First-principles data

zinc-blende ZnSe, at 2 gigapascals
functional: DFT (PBE)
calculated bandgap energy: 1.27 eV
experiment: ZnSe (cubic, F-43m) at ambient pressure: band gap 2.67 eV (300 K)

HfGe3O8 in Immm
functional: DFT (PBEsol)
calculated bandgap energy: 1.61 eV

wurtzite boron nitride, under biaxial strain of +1.6% in the (11-20) plane, other dimensions fixed
functional: PBE+D2
calculated bandgap energy: 5.23 eV
experiment: unstrained BN (h-BN, P63/mmc): band gap 6.1 eV

zinc-blende BP in F-43m, at 10 GPa
functional: GW (G0W0@PBE)
calculated bandgap energy: 1.88 eV
experiment: BP (adamantine, F-43m) at ambient pressure: band gap 2.0 eV (300 K)

calcium magnesium nitride in P-3m1, no. 164
functional: GW (G0W0@PBE)
calculated bandgap energy: 3.18 eV
experiment: band gap 3.25 eV (powder, optical reflectance)

CsAu3S2 in P-3m1, no. 164
functional: SCAN
calculated bandgap energy: 2.32 eV

GaAl2N3 in I4/mmm, no. 139, +3% strain along [100], no Poisson relaxation
functional: rev-vdW-DF2
calculated bandgap energy: 2.37 eV
experiment: GaAl2N3 (alloy, P63mc): band gap 4.87 eV (film, optical transmittance and reflectance)

ZrWAl6 in P4/mmm, no. 123
functional: PW91
calculated bandgap energy: 0.00 eV

K2PtC2 in P-3m1, no. 164
functional: GW (G0W0@LDA)
calculated bandgap energy: 1.39 eV

rock-salt NaF in Fm-3m, +2% uniaxial strain along [111]
functional: GW (G0W0@PBE)
calculated bandgap energy: 10.47 eV
experiment: unstrained NaF (Fm-3m): band gap 11.5 eV

LiRuGa2 in Fm-3m, no. 225
functional: DFT (PBEsol)
calculated bandgap energy: 0.00 eV

HfSiO4 in I41/amd
functional: GLLB-SC
calculated bandgap energy: 8.81 eV
experiment: HfSiO4 (amorphous): band gap 6.0 eV

CaMg2Bi2 in P-3m1, no. 164
functional: GW (G0W0@LDA)
calculated bandgap energy: 1.06 eV

NiCu2Ag in P4/mmm, no. 123, lattice fixed to that of NiCu2Zn
functional: DFT (LDA)
calculated bandgap energy: 0.00 eV

SrAlSiH in P3m1, no. 156
functional: GW (G0W0@PBE)
calculated bandgap energy: 0.98 eV
experiment: optical gap 0.63 eV (at an unstated temperature, by optical absorption)

RuIrGeSi in P4mm
functional: DFT (PBEsol)
calculated bandgap energy: 0.00 eV

moissanite-6H (silicon carbide), +1.6% uniaxial strain parallel to [0001]
functional: PBE0@PBE
calculated bandgap energy: 3.49 eV
experiment: unstrained SiC (6H, P63mc): band gap 3.0 eV (indirect)

beta-lead dioxide in P42/mnm, no. 136
functional: SCAN
calculated bandgap energy: 0.00 eV
experiment: optical gap 1.7 eV (β)

NaIn in Fd-3m, no. 227, biaxially strained by +1.2% in the (001) plane
functional: DFT (r2SCAN)
calculated bandgap energy: 0.00 eV

TaTiC in R3m
functional: DFT (PBE)
calculated bandgap energy: 0.00 eV

YTlSe2 in R-3m
functional: AM05
calculated bandgap energy: 1.21 eV

IrAl3 in P63/mmc, no. 194, biaxially strained by -3% in the (0001) plane
functional: WC
calculated bandgap energy: 0.00 eV

2H-zinc sulfide, at 5 gigapascals
functional: DFT (PBE)
calculated bandgap energy: 2.36 eV
experiment: ZnS (2H, P63mc) at ambient pressure: band gap 3.91 eV (2 K, gap at Gamma)

A-lanthanum oxide, at 10 gigapascals
functional: PBE0@PBE
calculated bandgap energy: 6.35 eV
experiment: La2O3 (P-3m1) at ambient pressure: band gap 6.0 eV